First-principles data

Pd2CuIn (space group I4/mmm), (100) surface, 6.1 Å film by DFT-r2SCAN → work function 4.4 eV
(010) La2AgF8 surface (space group C2/m, #12), d_slab = 11.3 Å by HISS → work function 6.8 eV
M-type YTaO4, sodium substitutional on yttrium, site fraction 1/4 by DFT-HSE06 → computed largest energy gap near the Fermi level 3.240 eV, computed E_LUMO − E_HOMO 0.252 eV, net magnetic moment of the simulation cell (spin only) 2 μ_B, largest local magnetic moment (spin contribution) 0.488 μ_B [experiment: undoped YTaO4 (C2/c): optical gap = 5.0 eV (single crystal, absorption edge from Tauc plots of polarized transmittance)]
(100) Zr2AuC surface (space group Cmcm, #63), d_slab = 6.5 Å by DFT-r2SCAN → mean NN distance 2.318 Å, film thickness t from the outermost nuclear positions 5.029 Å, smallest interatomic separation 2.135 Å
CmO (space group Fm-3m, #225) by HSEsol (remark: not the ground state; doubtful) → N(E) within ~0.4 eV of E_F 0.347 states/eV per atom, spin polarization near the Fermi level -20.89 %
(010) TaW3Mo4 surface (space group Immm, #71), d_slab = 8.9 Å by DFT-r2SCAN → surface energy per unit area 3.2 J/m^2
(010) Rb2PdO2 surface (space group Cmc21, #36), d_slab = 16.8 Å by DFT-PBEsol → conduction band minimum below the vacuum level 1.5 eV
Cu3Au-type TiPt3, lanthanum substitutional on titanium, site fraction 1/8 by r2SCAN+SOC → N(E) within ~0.4 eV of E_F 0.435 states/eV per atom
Cu2ZnGeS4 (space group C2, #5) by DFT-PBEsol → average electron effective mass 0.13 mₑ
Cr8Co (space group I4/mmm, #139) by DFT-PBEsol → N(E) within ~0.4 eV of E_F 1.046 states/eV per atom, spin polarization near the Fermi level 7.44 %, largest local magnetic moment (spin contribution) 1.237 μ_B
YIr4Ga6, (001) film, about 9 Å thick (on the ordered crystal's own axes), with Cd for the outermost Ga by DFT-PBEsol → N(E) within ~0.2 eV of E_F 0.647 states/eV per atom
TaFeB4 (space group P6/mmm), (11-20) surface, 4.6 Å film by PET-OMat-S (machine-learned potential) → surface energy per unit area 2.5 J/m^2
12H-CdI2 (space group P-3m1, #164), 2D slab, 3 monolayers by r2SCAN+D4 → computed minimum direct band gap 2.955 eV [experiment: CdI2 (P63mc): smallest direct gap = 3.8 eV (at an unstated temperature, by optical reflectivity, on a single crystal)]
M-type GdTaO4 (space group C2/c) by DFT-r2SCAN → mean atomic volume 13 Å^3/atom [experiment: GdTaO4 (P2/c): volume = 12.61 Å³/atom (diffraction)]
Pb2MgN6Ge6O6 (space group R-3) by DFT-PBEsol → hole conductivity effective mass (directional harmonic mean) 3.069 mₑ
Rb4AlIn2GaAs4O2 (space group P1) by DFT-HSE06 → computed electronic band gap 1.8 eV
stannite Cu2ZnSiTe4, mercury substitutional on copper, Hg doping level: 25% by DFT-r2SCAN → computed E_LUMO − E_HOMO 0.000 eV
Sr3Nb2O7 (space group I4/mmm, #139), neutral oxygen-site vacancy (site 1 of 3), 24-atom supercell, referenced to the pure elements by DFT-HSE06 (remark: doubtful: it includes the strain energy of another functional's geometry) → formation enthalpy 6.8 eV
La4YSn3 (space group I4/mcm), (101) surface, 5.6 Å film by DFT-r2SCAN → N(E) within ~0.2 eV of E_F 0.941 states/eV per atom
Te2As2Se, 2D slab by DFT-HSE06 → VBM depth below vacuum 5.2 eV
Ba2TlNbO6 (space group R-3), neutral Ba vacancy, 40-atom cell, from the pure elements by MS0 (remark: doubtful: it includes the strain energy of another functional's geometry) → formation enthalpy 9.3 eV
(001) CoCu8 surface (space group I4/mmm, #139), d_slab = 5.3 Å by DFT-HSE06 → spin polarization near the Fermi level -0.77 %, largest local magnetic moment (spin contribution) 1.976 μ_B
Hg2TeO4 (space group P2/c) by HSE06@PBE → computed electronic band gap 1.4 eV
LiTl2TiCl6 (space group R-3), neutral Li vacancy, 40-atom cell by DFT-r2SCAN → spin polarization near the Fermi level 99.32 %, net magnetic moment of the simulation cell (spin only) 3 μ_B, largest local magnetic moment (spin contribution) 0.698 μ_B